At the r2SCAN+rVV10 level, tetragonal Ti2Pu2O5Te2 in I4/mmm, #139 shows a volume per atom of 18 Å^3/atom.
At the r2SCAN+rVV10 level, monoclinic rubidium thallium arsenide Rb2TlAs in P21/m, #11 shows a volume per atom of 39 Å^3/atom.
At the r2SCAN+rVV10 level, La5Si5I3 in C2/m shows a volume per atom of 29 Å^3/atom.
According to r2SCAN, tetragonal intermetallic PuIn in P4/mmm, #123 has a volume per atom of 26 Å^3/atom.
According to r2SCAN, tetragonal barium palladium germanide BaPdGe3 in I4mm, #107 has a volume per atom of 22 Å^3/atom.
At the r2SCAN level, tetragonal neptunium palladium silicide NpPd2Si2 in I4/mmm, #139 shows a volume per atom of 17 Å^3/atom.
According to r2SCAN, tetragonal francium ytterbium fluoride Fr2YbF4 in I4/mmm, #139 has a volume per atom of 23 Å^3/atom.
According to r2SCAN+U+rVV10, trigonal manganese zirconium iodide MnZrI6 in P-31c, #163 has a volume per atom of 38 Å^3/atom.
According to r2SCAN, tetragonal zirconium nickel silicide ZrNi2Si3 in I4/mmm, #139 has a volume per atom of 14 Å^3/atom.
At the r2SCAN level, Ru2ZnAl3 in P4/mmm shows a volume per atom of 14 Å^3/atom.
At the r2SCAN+rVV10 level, tetragonal C24H20AlCl4P in I-4, #82 shows a volume per atom of 11 Å^3/atom.
According to r2SCAN, monoclinic barium uranium oxide Ba3UO6 in P21/c, #14 has a volume per atom of 19 Å^3/atom.
According to r2SCAN, tetragonal intermetallic TiNbPt14 in P4/mmm, #123 has a volume per atom of 15 Å^3/atom.
According to r2SCAN+rVV10, monoclinic cesium palladium uranium selenide Cs2Pd2USe4 in C2/m, #12 has a volume per atom of 28 Å^3/atom.
At the r2SCAN+U level, orthorhombic manganese(IV) oxide in Pbcn, #60 shows a volume per atom of 9 Å^3/atom. In the lab, MnO2 (P42/mnm) shows a volume of 9.30 Å³/atom (diffraction).
According to r2SCAN+rVV10, orthorhombic lithium tin bromide LiSnBr3 in Cmc21, #36 has a volume per atom of 31 Å^3/atom.
At the r2SCAN level, monoclinic strontium indium phosphide Sr8In2P in C2/m, #12 shows a volume per atom of 45 Å^3/atom.
At the r2SCAN+U level, CaCoO3 in C2/c shows a volume per atom of 11 Å^3/atom.
At the r2SCAN+rVV10 level, monoclinic chromium plutonium oxide CrPuO6 in C2, #5 shows a volume per atom of 14 Å^3/atom.
At the r2SCAN level, NaAg2InF6 in P21/c shows a volume per atom of 14 Å^3/atom.
At the r2SCAN level, orthorhombic intermetallic La2Cu3Ga in Fmmm, #69 shows a volume per atom of 22 Å^3/atom.
According to r2SCAN, BaRhSbF in P4/nmm has a volume per atom of 23 Å^3/atom.
At the r2SCAN level, rhombohedral intermetallic Sr3Pt8Sn in R3m, #160 shows a volume per atom of 20 Å^3/atom.
According to r2SCAN+U, trigonal sodium actinium cobalt oxide NaAc3Co2O9 in P321, #150 has a volume per atom of 12 Å^3/atom.